{"compound": "ScCu5Ga2", "space_group": "P4/mmm", "method": "DFT-r2SCAN", "real dielectric function ε_1(633 nm)": -6.6, "imaginary part of the dielectric function at 633 nm": 12}
{"compound": "rubidium manganese oxide Rb2MnO3", "space_group": "Cmcm, orthorhombic", "method": "r2SCAN+U", "volume [Å³/atom]": 16.8}
{"compound": "magnesium hafnium carbide MgHf2C", "space_group": "P6_3/mmc, hexagonal", "method": "DFT-r2SCAN", "average Bader volume of Mg [Å³]": 11.3, "average Bader volume of Hf [Å³]": 23.6, "average Bader volume of C [Å³]": 14.3}
{"compound": "BaCa2Y6O12", "space_group": "P-6", "method": "r2SCAN+SOC", "hole-band spin splitting [meV]": 0.00, "conduction-band spin splitting Δ_c [meV]": 0.00}
{"compound": "C2H2Cs2N10", "space_group": "P2_12_12_1, orthorhombic", "method": "r2SCAN+rVV10", "hole mass parallel to the c-axis [m₀]": 22, "m*_h,a [m₀]": 31, "m_h* (∥ b) [m₀]": 38}
{"compound": "CsYMnSe3", "space_group": "Cmcm", "method": "r2SCAN+rVV10", "electric field gradient (EFG) V_zz at manganese nuclei [×10²¹ V/m²]": -3.29, "asymmetry parameter η of the Mn EFG tensor": 0.20, "magnitude of the Mn quadrupole coupling constant [MHz]": 26.3, "highest nuclear quadrupole resonance frequency of manganese [MHz]": 7.82}
{"compound": "YPtZn2Al intermetallic", "space_group": "Imm2, orthorhombic", "method": "DFT-r2SCAN", "C11 [GPa]": 114, "C12 [GPa]": 82.1, "C13 [GPa]": 100, "C22 [GPa]": 131, "C23 [GPa]": 89.6, "C33 [GPa]": 144}
{"compound": "B9HgRb2Se9", "space_group": "P-1, triclinic", "method": "DFT-r2SCAN", "number of electrons in occupied 4p states per Rb atom": 6.0, "centroid of the occupied Rb 4p PDOS (E_VBM = 0) [eV]": -10.67, "number of electrons in occupied 5d states per Hg atom": 9.9, "centroid of the occupied Hg 5d PDOS (E_VBM = 0) [eV]": -6.24, "number of electrons in occupied 2p states per B atom": 2.3, "number of electrons in occupied 4p states per Se atom": 4.4}
{"compound": "potassium lead sulfide K2PbS2", "space_group": "P2_1/c, monoclinic", "method": "r2SCAN+rVV10", "average Bader volume of K [Å³]": 22.7, "average Bader volume of Pb [Å³]": 32.2, "average Bader volume of S [Å³]": 37.4}
{"compound": "holmium vanadium boride HoVB4", "space_group": "Pbam, orthorhombic", "method": "DFT-r2SCAN", "volume [Å³/atom]": 9.9}
{"compound": "silver copper gallium selenide AgCuGa2Se4", "space_group": "I-4, tetragonal", "method": "DFT-HSE06", "theoretical lowest direct bandgap [eV]": 1.31, "theoretical fundamental gap including spin–orbit effects [eV]": 1.28}
{"compound": "Fe3Ge2O8", "space_group": "P2_1/c, monoclinic", "method": "r2SCAN+U", "volume [Å³/atom]": 11.2, "expt.": "volume = 11.06 Å³/atom (diffraction)"}
{"compound": "strontium scandium palladium germanide Sr2ScPd4Ge3", "space_group": "P-4m2, tetragonal", "method": "DFT-r2SCAN", "number of electrons in occupied 4p states per Ge atom": 3.2, "centroid of the occupied Ge 4p PDOS (E_F = 0) [eV]": -2.87}
{"compound": "CoCu2GeSe4", "space_group": "Pmn2_1, orthorhombic", "method": "DFT-r2SCAN", "volume [Å³/atom]": 21.4}
{"compound": "francium sodium gallium chloride Fr2NaGaCl6", "space_group": "Fm-3m, cubic", "method": "r2SCAN+rVV10", "theoretical lowest direct bandgap [eV]": 3.36, "theoretical fundamental gap including spin–orbit effects [eV]": 3.34, "theoretical minimum direct band gap with spin-orbit coupling [eV]": 3.34}
{"compound": "Hf3Zn7Al2 intermetallic", "space_group": "R-3m, rhombohedral", "method": "DFT-r2SCAN", "magnetization [T]": 0.009, "DOS spin polarization at E_F [%]": 13}